formula, symmetry, theory, remark, result, experiment
KNiNpSe3, P21/m, r²SCAN+rVV10, -, E_f -1.28 eV atom⁻¹, -
Pd7Au3Zn2, Fmmm, DFT (r2SCAN), -, volume-normalised absorption cross-section of a small spherical particle in water over 400–700 nm 19 μm²/μm³; volume-normalised absorption cross-section of a small spherical particle in water over 700–1350 nm 5.0 μm²/μm³, -
PtIn5, I4/mcm, DFT (r2SCAN), -, unscreened Drude plasma frequency ħω_p 4.35 eV; minimum Drude plasma frequency over polarization directions 3.28 eV; lowest-energy plasmon 12.36 eV; Q_LSP (−ε′/ε″) at 633 nm 0.52; solar absorptance of an opaque sample 28 %; luminous transmittance of a 10 nm thick film 11 %, -
Ti2TaNi9, P4/mmm, DFT (r2SCAN), -, resistivity–mean free path product along the worst axis 17.6 ×10⁻¹⁶ Ω m², -
FeGeO3 clinopyroxene, -, r²SCAN+U, -, Néel temperature TN 27 K; mean-field transition temperature TMF 46 K; TCW 17 K; width of the magnon spectrum 12 meV; fastest spin-wave speed 1.1 km s⁻¹; slowest magnon speed 0.36 km s⁻¹, "Néel temperature 45 K (roughly, by neutron diffraction, on a powder)"
Zr6NiBi2, P-62m, DFT (r2SCAN), -, resistivity–mean free path product along the worst axis 57.1 ×10⁻¹⁶ Ω m², -
Rb2USb2S6, C2/m, hybrid DFT (HSE06), -, theoretical Eg (direct) 2.22 eV, -
TiS2Cl2, C2/m, r²SCAN+rVV10, -, energy above hull (E_hull) 9 meV/atom; cohesive energy of the solid 4.14 eV atom⁻¹; volumetric mass density 2.86 g/cm3, -
Ca4MgTa3N8, R-3m, DFT (r2SCAN), -, electronic DOS at the Fermi energy 0.13 per eV per atom, -
CaScNpO6, P-31c, r²SCAN with spin–orbit coupling, -, r2SCAN band gap with spin-orbit coupling 1.15 eV, -
C11H11ClN2O6S, P-1, r²SCAN+rVV10, -, average electron effective mass 7.70 m_e, -
Hf2NiAl8, P4/mmm, DFT (r2SCAN), -, single-crystal elastic constant C11 223 GPa; single-crystal elastic constant C12 48.7 GPa; single-crystal elastic constant C13 76.7 GPa; single-crystal elastic constant C33 205 GPa; single-crystal elastic constant C44 68.4 GPa; single-crystal elastic constant C66 78.0 GPa, -
C6H10N2S2, C2/c, r²SCAN+rVV10 shifted to the HSE06 gap, -, "photon energy at which the direct absorption coefficient reaches 1 μm⁻¹ 2.85 eV; theoretical excess of the optical onset over the energy gap 0.10 eV; photon energy at which the direct absorption coefficient reaches 10 μm⁻¹ 3.40 eV; linear absorption coefficient (direct transitions, 589 nm) 0.00 per μm; ideal solar cell efficiency for a 0.5 μm thick absorber with direct absorption only 5.3 %", -
ThSnI6, P-31c, r²SCAN+rVV10, -, principal component of the electric field gradient at the iodine site 24.8 ×10²¹ V/m²; quadrupole asymmetry parameter for iodine 0.44; abs(CQ) for I 412 MHz; highest-frequency I NQR line 119 MHz, -
Mg2Pt3As, R-3m, DFT (r2SCAN), -, modulus of elasticity in shear 60.0 GPa; tensile modulus 159 GPa; Poisson's ratio (μ) 0.33; volumetric mass density 11.7 g/cm3; inverse volume compressibility 153 GPa; Ranganathan–Ostoja-Starzewski anisotropy index 0.84, -
Cu3Se8, R-3, DFT (r2SCAN), -, principal component of the electric field gradient at the copper site -1.00 ×10²¹ V/m²; quadrupole asymmetry parameter for copper 0.55; abs(CQ) for Cu 5.33 MHz; highest-frequency Cu NQR line 2.79 MHz, -
PtCu2Au, Fm-3m, DFT (r2SCAN), -, E_f -0.11 eV atom⁻¹, -
Y3AlN2, P63/mmc, DFT (r2SCAN), -, abs(CQ) for N 0.156 MHz; highest-frequency N NQR line 0.117 MHz, -
Sc2O2Se, I4/mmm, r²SCAN with spin–orbit coupling, -, spin splitting ΔEVB 0.00 meV; VB spin-splitting coefficient α 0.00 eV Å; SOC-induced conduction-band spin splitting 0.00 meV; spin-splitting parameter α of the conduction band 0.00 eV Å, -
YAu2Zn, Pnma, DFT (r2SCAN), -, interband imaginary permittivity ε″ at 0.5 eV 87; interband imaginary permittivity ε″ at 0.75 eV 52; interband imaginary permittivity ε″ at 1 eV 37; interband imaginary permittivity ε″ at 1.25 eV 26; interband imaginary permittivity ε″ at 1.5 eV 19; interband imaginary permittivity ε″ at 2 eV 15, -
NbWO5, C2/c, hybrid DFT (HSE06), -, theoretical Eg (direct) 1.06 eV, -
TlAuZrSe3, P21/m, r²SCAN+rVV10, -, mean Bader atomic volume of thallium 28.8 Å³; mean Bader atomic volume of gold 21.2 Å³; mean Bader atomic volume of zirconium 13.3 Å³; mean Bader atomic volume of selenium 28.7 Å³, -
Nb2Se3, C2/m, r²SCAN+rVV10, -, "real permittivity ε′ at 633 nm 6.9; optical dielectric constant (imaginary part, 633 nm) 13", -
SrIr3B2, P6/mmm, DFT (r2SCAN), -, resistivity–mean free path product along the worst axis 23.9 ×10⁻¹⁶ Ω m², -
InZrTe, I4/mmm, DFT (r2SCAN), "metallic, and in good metals electrons carry most of the heat", B/G 1.75; vl 4.44 km s⁻¹; vt 2.53 km s⁻¹; mean sound velocity vm 2.81 km s⁻¹; characteristic Debye temperature Θ 289 K; theoretical minimum κL 0.63 W/(m K), -
CsH2PO2, Pnma, DFT (r2SCAN), -, bulk modulus B 12 GPa, -
NbV2C2, R-3m, DFT (r2SCAN), -, modulus of elasticity in shear 132 GPa; tensile modulus 335 GPa; Poisson's ratio (μ) 0.27; volumetric mass density 6.53 g/cm3; inverse volume compressibility 243 GPa; Ranganathan–Ostoja-Starzewski anisotropy index 0.64, -
C10H6Ag2N10O6, C2/c, r²SCAN+rVV10, -, 4d-projected electron count per Ag site in the occupied bands 9.8; Ag 4d-band center vs. VBM (occupied states) -2.11 eV; 2p-projected electron count per C site in the occupied bands 2.3; C 2p-band center vs. VBM (occupied states) -6.40 eV; 2p-projected electron count per O site in the occupied bands 4.5; O 2p-band center vs. VBM (occupied states) -3.97 eV, -
Ta3ReRu, P4/mmm, DFT (r2SCAN), -, interband imaginary permittivity ε″ at 0.5 eV 63; interband imaginary permittivity ε″ at 0.75 eV 47; interband imaginary permittivity ε″ at 1 eV 34; interband imaginary permittivity ε″ at 1.25 eV 34; interband imaginary permittivity ε″ at 1.5 eV 30; interband imaginary permittivity ε″ at 2 eV 30, -
Cs5CrCl8, Cmmm, r²SCAN+U+rVV10, -, mean Bader atomic volume of cesium 38.8 Å³; mean Bader atomic volume of chromium 9.3 Å³; mean Bader atomic volume of chlorine 34.3 Å³, -
KSrP, Pnma, r²SCAN+rVV10, -, 3p-projected electron count per K site in the occupied bands 6.0; K 3p-band center vs. VBM (occupied states) -14.28 eV; 3p-projected electron count per P site in the occupied bands 4.9; P 3p-band center vs. VBM (occupied states) -0.50 eV, -
LiAgZn2F8, Cmmm, DFT (r2SCAN), -, mh* along b 0.71 m_e; a-axis hole effective mass 20 m_e, -